formula  space group  case  theory  remark  calculated minimum direct band gap [eV]  measured
K₂Si₄O₉ wadeite  -  -  r2SCAN0  -  8.28  -
AuTeI  P2₁/c, No. 14  on the r2SCAN+rVV10 structure  LC-ωPBE  -  5.29  optical gap = 0.9 eV (approximate value, spectral reflectance)
antifluorite K2Se  Fm-3m  -  HSE06  -  3.09  -
FePS₃  C2/m, No. 12  -  r2SCAN0  -  3.91  -
Na₃WO₄Cl  P4/nmm, No. 129  on the r2SCAN structure  r2SCAN0  -  7.39  -
LiZnP  F4̄3m, No. 216  -  PBE0  -  3.16  -
KCu4AsS4  P21  on the r2SCAN structure  B3LYP  it relaxed far from the starting structure  2.73  -
K₄Nb₂S₁₁  Pca2₁, No. 29  on the r2SCAN+rVV10 structure  r2SCANh  -  2.24  -
α-Cs₃Sb₂Cl₉  P321, No. 150  -  r2SCANh  -  3.18  Cs3Sb2Cl9 (orthorhombic beta phase, Pnma): optical gap = 2.86 eV (UV-vis absorption)
CsCu₂I₃  Cmcm, No. 63  on the r2SCAN+rVV10 structure  r2SCANh  -  3.15  -
PbCu2O2  C2/c  -  LDA  -  0.76  band gap = 1.7 eV (powder, optical measurement)
ZrGeTe₄  Cmc2₁, No. 36  -  r2SCAN0  -  1.71  -
CsGeI₃  R3m, No. 160  on the r2SCAN+rVV10 structure  PBE0  -  1.56  band gap = 1.6 eV
KIn(TeO3)2  Pnma  on the r2SCAN structure  HISS  -  4.55  -
rutile-type OsO₂  -  -  PBE0  -  1.31  -
BaNiF₄  Cmc2₁, No. 36  -  r2SCANh  -  5.24  -
Bi₂I₄O₁₃  P2₁2₁2₁, No. 19  on the r2SCAN structure  mBJ  -  4.20  -
Cu2ZnSnS4  I-4  on the r2SCAN structure  an optimally tuned hybrid with spin-orbit coupling  -  1.37  -
CuP₂  P2₁/c, No. 14  -  B3LYP  -  2.08  -
ZrCl4  P2/c  -  r2SCAN0  -  6.07  -
Pb₅Ge₃O₁₁  P3, No. 143  -  PBE+D3  -  2.51  band gap = 3.2 eV (single crystal, approximate)
SnF4  I4/mmm  -  HSE06+D3  -  5.99  -
CsCdAuS2  Cmme  on the r2SCAN+rVV10 structure  G₀W₀@r2SCAN  -  3.76  -
Cs₂ZnGe₃Te₈  P2₁2₁2₁, No. 19  -  B3LYP  it relaxed far from the starting structure  1.78  band gap = 1.07 eV (orthorhombic)